First-principles data

Compound & Space group & Case & experiment & Functional & Remark & Result \\
\hline
TiNi2P2 & P-3m1 & - & - & hybrid DFT (HSE06) & - & mean atomic volume 13.1 Å³/atom \\
CaCd3ZnTe5 & R3m, rhombohedral & - & - & PET-OMat-S (machine-learned potential) & - & single-crystal elastic constant C11 46.59 GPa; single-crystal elastic constant C12 25.69 GPa; single-crystal elastic constant C13 22.41 GPa; single-crystal elastic constant C33 62.31 GPa; single-crystal elastic constant C44 -4.90 GPa \\
MoWSi2C4 & P3m1, trigonal & - & - & SG4 & - & formation energy per atom 0.21 eV/atom \\
Ba3Sr3SSe3Te2 & Cm, monoclinic & - & - & DFT (r2SCAN) & - & avg. distance from Ba to its 6 NNs 3.314 Å; avg. distance from Sr to its 6 NNs 3.260 Å \\
SrMnCoAs2 & F222, orthorhombic & - & - & DFT (PBEsol) & - & formation energy per atom -0.61 eV/atom \\
CsRbAu2F8 & Imm2 & - & - & DFT (r2SCAN) & - & min. optical phonon freq. at Γ (imag. as negative) 37.77 cm⁻¹; average electronic part of the relative permittivity 2.479; direction-averaged n(0) 1.574 \\
wurtzite ZnTe & P63mc & +1.5% uniaxial strain along [0001] & ZnTe (P63mc): band gap 2.3 eV (nanostructure, micro-photoluminescence of single nanowires at room temperature) & hybrid DFT (HSE06) & - & calculated smallest valence-to-conduction band gap at the same k-point 2.156 eV \\
Ag2SbAlTe4 & I-4, tetragonal & - & - & PBEsol+D3(BJ) & without LO-TO splitting & top zone-centre optical mode 313 cm⁻¹ \\